Calculated properties

HSE12s predicts that Sc$_5$SiSe$_2$S$_2$ (space group C2/m) has a calculated bandgap energy of 0.00 eV. HSE06 gives Al2TaNbO8 (space group P2) a calculated bandgap energy of 4.86 eV. HISS predicts that the (110) surface plane of NiSn$_6$Bi (space group C2/m) (film thickness 17.1 Å) has a calculated bandgap energy of 0.00 eV. HSE06 predicts that La$_2$AsSb (space group C2/m) has a calculated bandgap energy of 0.00 eV. HSE06 predicts that the (010) surface plane of gadolinium(III) fluoride (space group Pnma) (film thickness 10.4 Å) has a calculated bandgap energy of 8.98 eV. Measurements on GdF3 (Pnma) find a band gap of 11.0 eV (film). HISS predicts that Mg$_4$ZnSn$_3$ (space group P4/mmm) has a calculated bandgap energy of 0.00 eV. r²SCAN predicts that ZrGe$_3$O$_8$ (space group P2) has a calculated bandgap energy of 3.55 eV. evGW0@r2SCAN predicts that Y$_2$TaNbO$_8$ (space group C2) has a calculated bandgap energy of 5.91 eV. vdW-DF3-opt2 predicts that a (11$\bar{2}$0) thin film of BaSrCu$_2$Si$_2$ (about 8 Å thick, with lanthanum in place of the outermost barium) has a calculated bandgap energy of 0.00 eV. DD-RSH-CAM gives K$_4$AuCuAs$_2$ (space group C2/m) a calculated bandgap energy of 2.11 eV. HSE06 predicts that the (11-20) surface of Mg4Ag3Ge (space group R-3m) (4.7 Å film) has a calculated bandgap energy of 0.00 eV. r²SCAN gives the (100) surface plane of YbNi$_2$Ge$_2$ (space group I4/mmm) (film thickness 6.0 Å) a calculated bandgap energy of 0.00 eV. As measured, bulk YbNi2Ge2 (I4/mmm) has a band gap of 0 eV (a metal, no gap).